Sc2Pd8Si3As2 (Cmce) was studied in DFT-r2SCAN, where its formation energy equals -0.84 eV/atom.
LiGeO2F (C2/m) was studied in r²SCAN+rVV10, where its net magnetic moment equals 0.00 μB/atom.
Within r²SCAN+rVV10, Cu2PtTaTe4 (Fmm2) is found to have a formation energy of -0.15 eV/atom.
Within r²SCAN+U, CaLaNiO6Ta (P2_1) is found to have a bulk modulus of 164 GPa.
Within r²SCAN+rVV10, the (130) surface of O8Sr5Y2 (Cmcm) is found to have an ionization energy of 3.49 eV.
Within r²SCAN+rVV10, vanadium arsenide (VAs) (P6_3/mmc) is found to have a shear modulus of 82 GPa and a Young's modulus of 198 GPa.
The neutral Ge vacancy (VGe) in GeHf2N (P6_3/mmc) was studied in DFT-r2SCAN, where its change of the net moment by a vacancy equals 0.00 μB.
Within DFT-r2SCAN, S2Sc (P-1) is found to have a bulk modulus of 61 GPa.
Within DFT-r2SCAN, BiScO3 (C2/c) is found to have a shear modulus of 62 GPa and a Young's modulus of 153 GPa.
Within DFT-r2SCAN, LaN4PaTi2 (Pmmn) is found to have a bulk modulus of 197 GPa.
scandium phosphide (ScP) (F-43m) was studied in r²SCAN+rVV10, where its net magnetic moment equals 0.00 μB/atom.
The (0001) surface of InMoO12P3 (R-3) was studied in DFT-r2SCAN, where its ionization energy equals 8.07 eV.
The (103) surface of Co2Ge2U (I4/mmm) was studied in RPBE, where its adsorption energy of N by RPBE equals -0.71 eV.
Within DFT-HSE06, Ag2BaSe4Si (I222) is found to have a calculated band gap of 1.22 eV. Measurements on Ag2BaSe4Si (tetragonal, I-42m) find a band gap of 1.83 eV.
Within DFT-r2SCAN, C14 Laves phase Ru2Zr is found to have a volume of 16.4 Å³/atom. Experimentally, it has a volume of 16.23 Å³/atom (diffraction).
Na3O4Pt (P2/c) was studied in DFT-r2SCAN, where its formation energy equals -1.29 eV/atom.
Within r²SCAN+U, K2MoSi3O9 (P-1) (remark: the magnetic order is undecided) is found to have a net magnetic moment of 0.13 μB/atom.
Within DFT-HSE06, Hg2GeSiP4 (I-4) is found to have a net magnetic moment of 0.00 μB/atom.
Within DFT-r2SCAN, Ba2FeTiO6 (I4/mmm) is found to have a net magnetic moment of 0.00 μB/atom.
Te10V7 (P-1) was studied in r²SCAN+rVV10, where its volume equals 24.6 Å³/atom.
Within r²SCAN+rVV10, Y6RhTe5 (C2/m) is found to have a bulk modulus of 53 GPa.
BeN2O6 (I-42d) was studied in r²SCAN+rVV10, where its volume equals 20.6 Å³/atom.
The neutral O vacancy (VO) in Li3Mg2NbO6 (Fddd) (O-rich regime) was studied in DFT-r2SCAN, where its formation energy equals 7.02 eV.
Within DFT-r2SCAN, O7V8 (Fm-3m) (NSP calculation) is found to have a formation energy of -1.75 eV/atom.
Within r²SCAN+rVV10, the (100) surface of ordered Ga0.25Al0.75Sb0.75As0.25 (Pmn2_1) is found to have a surface energy of 0.70 J/m2.
Within r²SCAN+rVV10, the neutral O vacancy (VO) in B2BaMnO6 (R-3) is found to have a change of the net moment by a vacancy of 2 μB.
The (001) surface of PtAgAu4 (Cmcm) (slab: large) was studied in RPBE, where its adsorption energy of OH by RPBE equals 1.20 eV, its adsorption energy of OOH by RPBE equals 4.50 eV and its adsorption energy of OH less that of OOH by RPBE equals -3.3 eV.
The (101) surface of tetragonal sodium thioantimonate was studied in DFT-r2SCAN, where its surface energy equals 0.25 J/m2.
CrOF (P-3) (scheme: MBD-FI, parts: layers) was studied in HSE06 without dispersion (on r²SCAN+U+rVV10's structures), where its exfoliation energy in HSE06 without a dispersion term equals -4.4 meV/Å².
Within DFT-HSE06, Ag2Al6AsP3S4 (P2/m) is found to have a calculated band gap of 2.85 eV.
BaMoO6RbSc (F-43m) was studied in DFT-r2SCAN, where its formation energy equals -2.84 eV/atom.
AgCa2N (Cmcm) was studied in DFT-PBEsol, where its density equals 4.27 g/cm³, its energy above competing phases equals 5 meV/atom and its states at Fermi level equals 0.14 per eV per atom.